Simulation summary

HSE06 run on Y5NiSe4 in I4/m finished: computed E_gap = 0.00 eV
HSE06 run on Mg2Pt4B in Cmmm, at 12 GPa finished: computed E_gap = 0.00 eV
PBEsol run on RuFe8 in I4/mmm (remark: doubtful) finished: computed E_gap = 0.00 eV
GFN1-xTB (tight binding) run on Si₃Ge₄ in C2/m, at 4 GPa finished: computed E_gap = 0.27 eV
r2SCANh run on GaAl₃BP₅ in R3m finished: computed E_gap = 1.86 eV
MS-B86bl run on W₂Ru₅Ni in Amm2, -2% biaxial strain in the (001) plane finished: computed E_gap = 0.00 eV
HSE06 run on HfPSe in Immm finished: computed E_gap = 0.00 eV
GW (G0W0@PBE) run on Hf2AuAl in I4/mmm finished: computed E_gap = 0.00 eV
r2SCAN+rVV10 run on Mg2Zn3SSe4 in R3m finished: computed E_gap = 2.07 eV
SOGGA11-X run on LaCuSO in R3m finished: computed E_gap = 5.27 eV; vs lab value: LaCuSO (tetragonal layered LaCuSO-type, P4/nmm): band gap = 3.14 eV (powder, optical absorption edge)
vdW-DF3-opt2 run on AgSi₂Bi₂As in Cc finished: computed E_gap = 0.00 eV
HSE06 run on W₃GaC₂ in P6₃/mmc finished: computed E_gap = 0.00 eV
HISS run on C20H16Br2 in P-1, +1.5% biaxial strain in the (001) plane finished: computed E_gap = 4.59 eV
SG4 run on BaSr3Ti4O12 in Amm2, on the lattice of BaSr3Zr4O12 finished: computed E_gap = 1.78 eV; vs lab value: Ba0.25Sr0.75TiO3 (alloy, Pm-3m): band gap = 3.4 eV (film, UV-vis spectrophotometry)
OFR2 run on NpCuS₂ in P2₁/c (remark: doubtful: so small a gap may close between the k-points) finished: computed E_gap = 0.09 eV
r2SCANh run on Ca₄HfPtO₈ in P2/m, -4.5% biaxial strain in the (010) plane finished: computed E_gap = 2.13 eV
r²SCAN run on ZrSn₃O₈ in Cm finished: computed E_gap = 2.66 eV
HSE06 run on Na2Ta2Se3S in P3m1, +2% biaxial strain in the (0001) plane finished: computed E_gap = 0.92 eV
sX-LDA run on TeAsI in P2₁/m finished: computed E_gap = 1.03 eV
HSEsol run on ordered Ba₀.₂₅Sr₀.₅Ca₀.₂₅MgCoGa₂ in I4/mmm finished: computed E_gap = 0.00 eV
HSE06 run on BaAg₂GaSe₄ in I4̄2m finished: computed E_gap = 0.00 eV
MS1 run on CrTi₂SiC₄ in P3m1, on the lattice of WTi2SiC4 finished: computed E_gap = 0.00 eV
HSE06 run on Mn₇Al₂O₆ in C2/m finished: computed E_gap = 0.00 eV
PBEsol run on Au2In3Sn2 in I4mm finished: computed E_gap = 0.00 eV